Computed values

Formula; Symmetry; Case; Functional; Remark; Result; experimental value
Ag₄Ge₂Te₅S; Cm; -; HSE06 hybrid DFT; -; mean atomic volume 29.9 Å³ per atom; -
La3MnSb; P4mm; -; HSE06 hybrid DFT; -; electronic density of states near the Fermi level (within about 0.2 eV) 0.440 states/eV per atom; -
PdSe₂; P2₁/c; ε_biax = -2% in the (001) plane; DFT-LDA; -; min. optical phonon freq. at Γ (imag. as negative) 51.40 cm-1; -
TiNiIn; P-62m; -; r2SCAN meta-GGA; -; "density 7.754 g cm⁻³; mean nearest-neighbor separation 2.617 Å; lattice parameter a 7.135 Å; unit-cell parameter c 3.226 Å; avg. distance from In to its 4 NNs 2.576 Å"; -
BaGaN; P4/nmm; on the lattice of SrGaN; DFT-LDA; -; calculated band-gap energy 0.00 eV; -
Al₂In₃Sb₅; R3m; -; r2SCAN meta-GGA; -; calculated lowest direct band-gap energy E_dir 0.591 eV; -
GaMnSi; I4/mmm; ε_biax = -2% in the (001) plane; SevenNet-0 (machine-learned potential); doubtful: it relaxed to a cell whose proportions differ from the given one's by over 8%; min. optical phonon freq. at Γ (imag. as negative) 47.61 cm-1; -
WB; P21/m; -; r2SCAN meta-GGA; -; mean atomic volume 10.3 Å³ per atom; WB (I41/amd): volume = 10.27 Å³/atom (diffraction)